Calculated properties

formula  space group  case  measured  theory  remark  result
Ba2InGaO5  Ima2  Al substituting for Ga, 1 in 4  -  HSE06 hybrid DFT  -  calculated largest gap near E_F 3.079 eV; calculated electronic gap between occupied and empty levels 3.079 eV
Ga5P3Se3  Pm  As atom occupying a Se lattice site (2-fold site), 1/9 substitution  -  DFT (PBEsol)  -  calculated largest gap near E_F 0.839 eV; calculated electronic gap between occupied and empty levels 0.000 eV
ZnS  P3m1  As atom occupying a S lattice site (site 7 of 8), 1/24 substitution  undoped ZnS (phase not stated): band gap 3.7 eV (298 K)  HSE06 hybrid DFT  -  calculated largest gap near E_F 2.636 eV; calculated electronic gap between occupied and empty levels 0.000 eV
MnBiS2Cl  Pnma  neutral S-on-Bi antisite, 40-atom simulation cell  -  sX-LDA  not the ground state; doubtful: the cells may be in different spin or electronic states, so their differences needn't come from the stated change  calculated largest gap near E_F 1.231 eV; calculated electronic gap between occupied and empty levels 0.112 eV; net spin magnetisation per cell 39 Bohr magnetons
ordered MgSn0.5Si0.5N2  I-4  Al atom occupying a Si lattice site, -1.5% (001) epitaxial strain, dopant fraction 1/4  -  r²SCAN+D3(BJ)-ATM  -  calculated largest gap near E_F 2.600 eV; calculated electronic gap between occupied and empty levels 0.000 eV
beta-BiTaO4  -  Hf atom occupying a Ta lattice site (site 2 of 2), 1/4 substitution  undoped BiTaO4 (P-1): band gap 2.77 eV (powder, UV-visible diffuse reflectance)  B1WC  -  calculated largest gap near E_F 2.845 eV; calculated electronic gap between occupied and empty levels 0.000 eV
SrVSi2O7  Cmcm  -  -  WC  doubtful  calculated largest gap near E_F 2.234 eV
Ba2BiNbO6  C2/m  -  Ba2BiNbO6 (double perovskite, R-3): band gap 2.8 eV (film, 300 K, UV-vis-NIR absorption)  HSE06 hybrid DFT  -  calculated largest gap near E_F 3.094 eV; calculated electronic gap between occupied and empty levels 3.094 eV